At the r2SCAN meta-GGA level, Mn13Si3 [P4mm] shows a formation energy per atom of -0.15 eV/atom. At the r2SCAN meta-GGA level, CaNi4P3 (calcium nickel phosphide) [P4/mmm, tetragonal] shows a formation energy per atom of -0.76 eV/atom. At the HSE06 hybrid DFT level, Ca4H6O [P4_2/nmc, tetragonal] shows a formation energy per atom of -1.02 eV/atom. According to r2SCAN meta-GGA, intermetallic VPt8 [I4/mmm, tetragonal] has a formation energy per atom of -0.29 eV/atom. At the r2SCAN meta-GGA level, Hf2Mn3Ge (hafnium manganese germanide) [P6_3/mmc, hexagonal] shows a formation energy per atom of -0.36 eV/atom. According to r2SCAN meta-GGA, nickel niobate [P4_2/mnm, tetragonal] has a formation energy per atom of -2.52 eV/atom. According to r2SCAN meta-GGA, titanite-type AlCaFO4Si has a formation energy per atom of -3.44 eV/atom. In the lab, it shows a formation enthalpy of -2728 kJ/mol (298.15 K, thermodynamic retrieval using the calorimetric entropy). At the r2SCAN meta-GGA level, Tb4Rh7Sb6 (terbium rhodium antimonide) [Im-3m, cubic] shows a formation energy per atom of -0.96 eV/atom. According to r²SCAN+rVV10, NaCuS2 (sodium copper sulfide) [P2_1/c, monoclinic] has a formation energy per atom of -0.58 eV/atom. According to r2SCAN meta-GGA, ThOTe [P4/nmm] has a formation energy per atom of -2.90 eV/atom. At the r2SCAN meta-GGA level, MgHf2N3 (magnesium hafnium nitride) [Pnma, orthorhombic] shows a formation energy per atom of -1.77 eV/atom. According to r2SCAN meta-GGA, Y3CuO (yttrium copper oxide) [Cmcm, orthorhombic] has a formation energy per atom of -1.35 eV/atom. At the r2SCAN meta-GGA level, intermetallic Ta3Fe7NiPt [P3m1, trigonal] shows a formation energy per atom of -0.14 eV/atom. According to r2SCAN meta-GGA, Mg2N4SiSn [I-42m, tetragonal] has a formation energy per atom of -0.86 eV/atom. At the r²SCAN+rVV10 level, Hf2Fe3Si (hafnium iron silicide) [P6_3/mmc, hexagonal] shows a formation energy per atom of -0.50 eV/atom. At the r²SCAN+U+rVV10 level, zinc iodate [P2_1, monoclinic] shows a formation energy per atom of -0.72 eV/atom. According to r2SCAN meta-GGA, ZnBeSe2 (zinc beryllium selenide) [I-42d, tetragonal] has a formation energy per atom of -0.88 eV/atom. At the r²SCAN+rVV10 level, CuCd2AlTe4 (copper cadmium aluminum telluride) [I-42m, tetragonal] shows a formation energy per atom of -0.44 eV/atom. At the r²SCAN+rVV10 level, As3SiTh4 [P2/c, monoclinic] shows a formation energy per atom of -1.41 eV/atom. At the r2SCAN meta-GGA level, intermetallic Sc4FeAl3 [Im-3m, cubic] shows a formation energy per atom of -0.35 eV/atom. According to r²SCAN+rVV10, AsTe5 [Cmmm, orthorhombic] has a formation energy per atom of 0.08 eV/atom. According to r²SCAN+U, MnSe2O5 [C2/c] has a formation energy per atom of -1.23 eV/atom. At the r²SCAN+rVV10 level, lithium hexafluorostannate [P-31m, trigonal] shows a formation energy per atom of -3.03 eV/atom. At the r²SCAN+U level, perovskite YGaO3 [Pnma] (no spin) shows a formation energy per atom of -3.09 eV/atom.